Simulation summary

r2SCAN+D3(BJ) run on hexagonal GaTe (space group P63/mmc) finished: theoretical band gap = 0.27 eV; vs expt.: GaTe (P63/mmc): smallest direct gap 1.45 eV (film, optical transmission)
DFT (PBEsol) run on beta-Pb3P2O8 (space group R-3m, rhombohedral) finished: energy of formation = -1.96 eV/atom; vs expt.: Pb3P2O8 (C2/c): formation enthalpy -620.3 kcal/mol, or -2.069 eV/atom (single crystal, 298 K)
r2SCAN+D3(BJ)-ATM run on TiWO4 (space group Imm2, orthorhombic), (001) plane strained biaxially by +3.6%, remaining dimensions unchanged finished: density of states within about 0.2 eV of the Fermi level = 0.349 states/eV per atom
PET-MAD-S 1.6 (machine-learned potential) run on ScInN2 (space group P4/mmm), -1% uniaxial strain along [100] finished: lowest optical phonon at the zone centre (negative if imaginary) = 169.5 cm⁻¹
SevenNet-0 (machine-learned potential) run on MoNbCN (space group C2, monoclinic) finished: volume = 11.0 Å³/atom
SevenNet-0 (machine-learned potential) run on SnGe2Si3N8 (space group C2, monoclinic) finished: shear modulus (Hill average) = 91.94 GPa, Young's modulus (Hill average) = 239.8 GPa, Poisson's ratio (Hill average) = 0.304, Vickers hardness (empirical estimate) = 13.88 GPa, longitudinal speed of sound in a polycrystal = 8.219 km/s, transverse speed of sound in a polycrystal = 4.359 km/s
DFT (PBE) run on TiHfCd2O6 (space group R3, rhombohedral) finished: mean electron mass = 0.43 m_e
DFT (PBEsol) run on Nb3Ta3Al2 (space group R32) finished: energy of formation = -0.15 eV/atom
optB86b-vdW run on Mn2Co (space group Fmmm) finished: density of states within about 0.2 eV of the Fermi level = 1.946 states/eV per atom, mean Fermi velocity = 2.090 10⁵ m/s, spin polarisation near the Fermi level = 11.33 %, largest spin moment on one atom = 1.497 μB
HSE06 hybrid DFT run on Ge2SiN4 (space group Pm, monoclinic), +2% uniaxial deformation along [010], cell otherwise fixed finished: theoretical smallest direct gap = 4.583 eV
DFT (PBEsol) run on ZnMnTe2 (space group R-3m, rhombohedral), uniaxial [0001] strain of +0.8% finished: volume = 22.2 Å³/atom
PET-OMat-S (machine-learned potential) run on Pb2AsVO6 (space group P4/mmm, tetragonal) finished: elastic constant C44 = 77.97 GPa
HSE06@PBE run on PtS2, sheet finished: ionization energy = 6.95 eV
r2SCAN+D3(BJ)-ATM run on Sr2CdWO6 (space group Pmmn) (remark: doubtful: it includes the strain energy of another functional's geometry) finished: energy relative to the I4/m structure = 53.50 meV/atom
DFT (PBE) run on YScAlN3 (space group P3m1) (remark: without LO-TO splitting) finished: top optical phonon = 648 cm-1
r2SCAN+rVV10 run on Ge2SbInTe5 (space group P3m1, trigonal), P3m1 ordering, 10% unlike pairs finished: density = 6.441 g/cm³, mean distance to the nearest neighbour = 2.927 Å, lattice constant a = 4.217 Å, lattice constant c = 34.15 Å; vs expt.: Ge2SbInTe5 (trigonal, P-3m1): density 6.4356 g/cm³ (X-ray density from lattice parameters)